1. LiSiNO [Pmmn]: RS-DDH calculated VBM–CBM gap 6.45 eV
2. rock-salt InAs [Fm-3m], +2% biaxial strain in the (001) plane: r²SCAN+SOC V/N 23.7 A^3/atom; vs measured: unstrained InAs (F-43m): volume 27.79 Å³/atom (diffraction)
3. TiTaCoAl5 [P4/mmm]: HSE06 (remark: not the ground state) V/N 15.5 A^3/atom
4. MnCoAl [P4/nmm]: HSE12 (remark: doubtful: it relaxed to a cell whose proportions differ from the given one's by over 8%) magnetic moment per atom 1.97 μB per atom
5. MgZn3STe2Se [Pmm2]: PBEsol V/N 25.2 A^3/atom
6. HfTi2SiC4 [P3m1], +1.6% (0001) biaxial strain: r²SCAN+D3(BJ)-ATM strain energy per atom 5.215 meV atom⁻¹, average of the two in-plane principal stresses (tension taken as positive) 3.959 GPa
7. Ag6AsPS8 [Pm], -2.4% uniaxial strain along [100]: HSE06 calculated VBM–CBM gap 1.85 eV
8. Rb3GaP2O8 [C2/m]: MGGAC CBM effective mass 0.52 m_0
9. NiZrF6 [R-3m], using the PdZrF6 cell parameters: r²SCAN (remark: doubtful: it relaxed to a cell whose proportions differ from the given one's by over 8%; without LO-TO splitting) highest phonon wavenumber at q = 0 (without LO–TO splitting) 697 cm^-1
10. Sn2ZnO3 [C2/m]: r²SCAN V/N 16.7 A^3/atom
11. SrMgCu2Si2 [P-3m1]: HSE06 frequency of the lowest Γ-point optical mode (negative values denote imaginary frequencies) 95.47 cm^-1
12. PtAl7 [Fmmm]: r²SCAN calculated VBM–CBM gap 0.00 eV